Calculated properties

crystal & space group & system & functional & remark & result & measured \\
\hline
zinc-blende ZnPo & - & - & GAM & - & volume 36 Å³/atom & volume = 31.39 Å³/atom (diffraction) \\
V$_{4}$W$_{5}$ & I4/mmm & - & r2SCAN meta-GGA & - & lattice constant a 9.245 Å; lattice constant c 3.095 Å; density 14.10 g/cm³; mean distance to the nearest neighbour 2.655 Å & - \\
C$_{4}$H$_{11}$NO$_{2}$ & P2$_{1}$/c & under 4.5 GPa & r2SCAN+D3(BJ) & doubtful: two programs disagree under rVV10 & mean electron mass 1.17 m_e & - \\
Ca$_{2}$SnBiO$_{6}$ & R3 & - & HSE06 hybrid DFT & - & calculated band gap 0.0 eV & - \\